DFT results

| crystal | symmetry | theory | remark | cell volume per atom [Å³/atom] | measured |
|---|---|---|---|---|---|
| BaZnO2 | P3121 | DFT-HSE06 | - | 16.8 | volume 16.84 Å³/atom (diffraction) |
| CdCu2GeS2Te2 | P1 | PBEsol+D3(BJ) | - | 22.6 | - |
| Co4Nb4Si3Ge | P-43m | OFR2 | - | 14.6 | - |
| wurtzite MgSe | P63mc | DFT-PBEsol | - | 26.1 | - |
| Bi2Li2SrBaTe6 | Pm | DFT-r2SCAN | - | 34.2 | - |
| Fe3Co5Pt | Imm2 | DFT-PBEsol | - | 11.3 | - |
| Ba3Sr3Sn2PbGe3 | C2 | DFT-PBEsol | - | 33.3 | - |
| ordered Cs0.5Li0.5Br | Immm | DFT-r2SCAN | - | 34.6 | - |
| ordered CdS0.75Te0.25 | Cm | PET-MAD-S 1.6 (machine-learned potential) | - | 27.6 | - |
| BiNbZr3 | C2/m | DFT-PBEsol | - | 22.0 | - |
| In3Pt2Sr | Cmcm | DFT-PBEsol | - | 21.9 | - |
| GaAlInNAs2 | P1 | PET-OMat-S (machine-learned potential) | - | 20.4 | - |
| Ti3MoCo2Si3 | Amm2 | DFT-r2SCAN | - | 13.5 | - |
| In7Mg2 | P-31m | DFT-r2SCAN | - | 25.0 | - |
| Mo2WPt12 | I4/m | EAM (force field) | - | 15.4 | - |
| AuAg5 | P-62m | DFT-PBEsol | - | 16.7 | - |
| Ga2Mn2Y2B | C2/m | MACE-MPA-0 (machine-learned potential) | - | 17.8 | - |
| In2Sb2S3Te3 | Pm | r2SCAN+D3(BJ) | - | 27.5 | - |
| InAl5Rh2Y6Ge4 | Amm2 | DFT-r2SCAN | - | 20.0 | - |
| MnFeNi5Ga | Amm2 | DFT-PBEsol | - | 11.0 | - |
| Fe4MnGe3 | Im-3m | DFT-r2SCAN | doubtful | 12.4 | - |
| Sn2AlIn2Mg | Ibam | PET-MAD-S 1.6 (machine-learned potential) | - | 25.0 | - |
| V4Mn7TiZr4 | I4mm | MACE-MPA-0 (machine-learned potential) | - | 14.4 | - |
| OsFeMn10 | P1 | DFT-r2SCAN | - | 10.7 | - |